- GaAl₂N₃ [P3̄m1, no. 164], +2.4% biaxial strain in the (10-10) plane: HSE06@PBE calculated band gap 3.5 eV [expt.: GaAl2N3 (alloy, P63mc): band gap 4.87 eV (film, optical transmittance and reflectance)]
- Cd7Si [P4/mmm]: PBE calculated band gap 0.0 eV
- PtAu₂CdZn₄ [R3̄m, no. 166]: MS2 calculated band gap 0.0 eV
- KScHf₂O₆ [I4̄2m, no. 121]: PBEsol calculated band gap 3.2 eV
- TiVO₃ [R3̄, no. 148], +2% biaxial strain in the (11-20) plane: PBE calculated band gap 0.2 eV
- L21 LuAu₂In, +1.5% biaxial strain in the (001) plane: PBE calculated band gap 0.0 eV
- Ba2Ni5Ge4 [C2/m], -0.8% biaxial strain in the (010) plane: r2SCAN calculated band gap 0.0 eV
- ScAl₂B₃N₆ [Amm2, no. 38], on the lattice of GaAl2B3N6: PBE+D3(BJ) calculated band gap 1.5 eV
- PtCoB₂ [I4̄m2, no. 119], +1.5% biaxial strain in the (001) plane, other dimensions held: RPBE calculated band gap 0.0 eV
- KAlO2 [Fd-3m]: PBE calculated band gap 3.0 eV
- Mo2Se3Te [P3m1], -1% biaxial strain in the (0001) plane: PBE0@PBE calculated band gap 1.7 eV [expt.: Mo2Se3Te (alloy, P63/mmc): optical gap 1.42 eV (1 layer, photoluminescence peak)]
- Tl5RbCl5Br [Pmmm]: B3LYP calculated band gap 3.9 eV
- InGaN2 [P-4m2], +1% uniaxial strain along [110]: PBE+D4 calculated band gap 0.3 eV [expt.: In0.5Ga0.5N (alloy, wurtzite, P63mc): band gap 1.75 eV (film, 295 K, optical absorption)]
- Cd₂SO [P4/mmm, no. 123], +0.5% biaxial strain in the (110) plane: r2SCAN calculated band gap 0.6 eV
- Si: PBEsol0 calculated band gap 1.9 eV [expt.: band gap 1.1 eV (bulk)]
- Al₃AsSb₂ [Imm2, no. 44], +0.8% biaxial strain in the (001) plane: PBE calculated band gap 1.0 eV
- BaSrZr2O6 [Pmm2], +1.5% uniaxial strain along [001]: LDA calculated band gap 3.3 eV
- PtPdSe₄ [P2₁/c, no. 14], +2% uniaxial strain along [010]: PBEsol (remark: doubtful: the gap is so narrow that the bands may be crossed or inverted) calculated band gap 0.1 eV
- SnSSe [P2/m, no. 10], +3% uniaxial strain along [001]: B3LYP calculated band gap 1.6 eV [expt.: SnSSe (alloy, P-3m1): band gap 1.59 eV (nanostructure, diffuse reflectance)]
- TaMoS₃Te [P3m1, no. 156]: r2SCAN calculated band gap 0.0 eV
- NaScZr2O6 [I-42m]: PW91 calculated band gap 3.0 eV
- ordered PdGe₀.₅Si₀.₅ [P2₁/m, no. 11]: optB86b-vdW calculated band gap 0.0 eV
- LiAg₂Al [Pm3̄m, no. 221]: TPSS calculated band gap 0.0 eV
- CdAuP₃ [C2/m, no. 12], -3% biaxial strain in the (010) plane: r2SCAN calculated band gap 0.0 eV